Simulation summary

According to DFT (PBE), Sc2Ni2In [P4/mbm, #127] has a lattice parameter a of 7.210 angstrom and a unit-cell parameter c of 3.304 angstrom. Experimentally, Sc2Ni2In (P4/mbm) has a = 7.168, c = 3.332 Å (X-ray powder diffraction).
At the rev-vdW-DF2 level, Sn3SSe5 [P3m1, #156] shows a lattice parameter a of 3.836 angstrom, a unit-cell parameter c of 18.16 angstrom, a calculated density of 5.619 g/cm3 and a mean nearest-neighbour distance of 2.716 angstrom.
At the DFT (PBEsol) level, Ta2WCo9 [R3m, #160] (+0.75% uniaxial strain along [0001]) shows a lattice parameter a of 5.060 angstrom, a unit-cell parameter c of 18.56 angstrom, a calculated density of 13.03 g/cm3, a mean nearest-neighbour distance of 2.453 angstrom, a min. Ta–1NN distance of 2.530 angstrom and a maximum first-shell Ta–neighbour separation r_max of 2.595 angstrom.
According to DFT (PBEsol), ZnGeSi2N4 [I-4, #82] (at 3 GPa) has a lattice parameter a of 4.668 angstrom, a unit-cell parameter c of 8.072 angstrom, a calculated density of 4.724 g/cm3, a mean nearest-neighbour distance of 1.847 angstrom, a min. Ge–1NN distance of 2.239 angstrom and a maximum first-shell Ge–neighbour separation r_max of 2.239 angstrom.
According to PBE+U, Sr2VSO6 [P-1] has a lattice parameter a of 5.464 angstrom, a unit-cell parameter b of 5.466 angstrom and a unit-cell parameter c of 7.871 angstrom.
At the PBE+U level, Eu3Co7Ni2Ga6 [Amm2] shows a lattice parameter a of 4.067 angstrom, a unit-cell parameter b of 15.71 angstrom and a unit-cell parameter c of 8.891 angstrom.
At the r2SCAN meta-GGA level, α2-trititanium aluminide (-0.5% uniaxial strain along [0001]) shows a lattice parameter a of 5.759 angstrom, a unit-cell parameter c of 4.602 angstrom, a calculated density of 4.286 g/cm3, a mean nearest-neighbour distance of 2.818 angstrom, a min. Ti–1NN distance of 2.817 angstrom and a maximum first-shell Ti–neighbour separation r_max of 2.942 angstrom. When unstrained Ti3Al (P63/mmc) is measured, the density is 4.2 g/cm³. When unstrained Ti3Al (α2, P63/mmc) is measured, a = 5.735, c = 4.633 Å (polycrystal, phase in two-phase Ti-Al alloy with about 1 at.% Cr and 0.5 at.% O, X-ray diffraction).
According to DFT (PBEsol), Zn4GeSiO8 [P3m1, #156] has a lattice parameter a of 5.986 angstrom, a unit-cell parameter c of 4.935 angstrom, a calculated density of 5.316 g/cm3 and a mean nearest-neighbour distance of 1.816 angstrom.
At the DFT (PBE) level, MnIn2O4 [Fd-3m] shows a lattice parameter a of 9.123 angstrom, a calculated density of 6.098 g/cm3, a mean nearest-neighbour distance of 2.128 angstrom, a min. In–1NN distance of 2.214 angstrom and a maximum first-shell In–neighbour separation r_max of 2.214 angstrom. Experiment gives MnIn2O4 (Fd-3m) a = 9.007 Å (powder).
At the DFT (PBEsol) level, cubic tungstia shows a lattice parameter a of 3.808 angstrom, a calculated density of 6.973 g/cm3 and a mean nearest-neighbour distance of 1.904 angstrom. As measured, WO3 (Pm-3m) has a = 3.772 Å (powder). As measured, WO3 (P21/c) has a density of 7.16 g/cm³.
At the DFT (PBE) level, YLuO3 [P3m1, #156] shows a lattice parameter a of 3.618 angstrom, a unit-cell parameter c of 5.833 angstrom, a calculated density of 7.833 g/cm3, a mean nearest-neighbour distance of 2.246 angstrom, a min. O–1NN distance of 2.153 angstrom and a maximum first-shell O–neighbour separation r_max of 2.569 angstrom.
According to PBE+D3(BJ), W2S3Se [Pm, #6] has a lattice parameter a of 7.142 angstrom, a unit-cell parameter b of 3.188 angstrom, a unit-cell parameter c of 9.659 angstrom, a calculated density of 8.311 g/cm3, a mean nearest-neighbour distance of 2.426 angstrom and a conventional unit cell angle β of 99.50 °.